Within PBE+D3(BJ), WMoS4 [Pm, #6] ((001) plane strained biaxially by +1.5%) is found to have a V/N of 17.7 Å³/atom.
Within PET-OMat-S (machine-learned potential), layered perovskite Sr2MoO4 [I4/mmm] is found to have a V/N of 14.9 Å³/atom.
In4Sn [C2/m] was studied in DFT-PBE, where its V/N equals 27.2 Å³/atom.
Within WC, HfTiSiGe [Pmma, #51] is found to have a V/N of 16.5 Å³/atom.
Within r2SCAN+rVV10, GaAsP2S6 [R3, #146] is found to have a V/N of 22.6 Å³/atom.
Within CHGNet 0.3.0 (machine-learned potential), WGe2 [I4/mmm, #139] is found to have a V/N of 15.5 Å³/atom.
Within DFT-PBEsol, Cd2Hg2S3Te [P3m1] is found to have a V/N of 27.2 Å³/atom.
HfTiIr2Si4 [Pm] (-1% uniaxial strain along [010]) was studied in rVV10, where its V/N equals 15.1 Å³/atom.
TaTiC2 [R-3m, #166] (-1.2% axial strain in the [1-100] direction) was studied in PET-OMAD-S (machine-learned potential), where its V/N equals 10.4 Å³/atom.
TiTaCo8Cu2 [R3m, #160] (-2% axial strain in the [0001] direction) was studied in MACE-MPA-0 (machine-learned potential), where its V/N equals 12.0 Å³/atom.
LiAu2P2 [I4/mmm] was studied in DFT-PBE, where its V/N equals 18.5 Å³/atom.
TiMo [R-3m] was studied in DFT (r2SCAN), where its V/N equals 16.2 Å³/atom.
Within DFT (LDA), Ni2AgSn [Fm-3m, #225] (+3% axial strain in the [111] direction) is found to have a V/N of 13.9 Å³/atom.
Within DFT (r2SCAN), marcasite-type RuAs2 is found to have a V/N of 16.9 Å³/atom. In the lab, it shows a volume of 16.61 Å³/atom (diffraction).
Within PET-OMat-S (machine-learned potential), Ti3CN2 [Fmmm, #69] is found to have a V/N of 9.8 Å³/atom.
Ag2AlInTe4 [I-4, #82] was studied in DFT (r2SCAN), where its V/N equals 32.3 Å³/atom.
Within EAM (force field), Co4FePt3 [I4/mmm, #139] is found to have a V/N of 12.3 Å³/atom.
Within DFT-PBEsol, YIn2Cu3O6 [C2/m, #12] is found to have a V/N of 14.1 Å³/atom.
EuNb6Cd2Sn4 [P6/mmm, #191] was studied in PBE+U, where its V/N equals 22.1 Å³/atom.
Within GFN1-xTB (tight binding), GeSi3C6 [R3m, #160] is found to have a V/N of 10.7 Å³/atom.
Within DFT (r2SCAN), Ba2SnTiO6 [Amm2, #38] (+1% axial strain in the [001] direction) is found to have a V/N of 13.7 Å³/atom.
ZrTa2C3 [C2/c] was studied in DFT (r2SCAN), where its V/N equals 11.7 Å³/atom.
Within vdW-DF2, Ge3Sn3Si2 [Cm, #8] (pressurized to 4.5 GPa) is found to have a V/N of 29.1 Å³/atom.
Within DFT-PBEsol, ZrPtGe [F-43m, #216] (pressurized to 4 GPa) is found to have a V/N of 18.8 Å³/atom. Measurements on ZrPtGe (Pnma) at ambient pressure find a volume of 16.91 Å³/atom (295 K, diffraction).